DFT results

| Compound | Space group | Functional | Result | experiment |
|---|---|---|---|---|
| Yb2Ti2O7 | Fd-3m | DFT-PBEsol | V/N 11.3 Å³/atom | volume 11.48 Å³/atom (293 K, diffraction) |
| cubic ytterbium monoarsenide (YbAs) | Fm$\bar{3}$m, No. 225 | AM05 | calculated E$_{gap}$ 0.00 eV | band gap 0 eV (a metal, no gap) |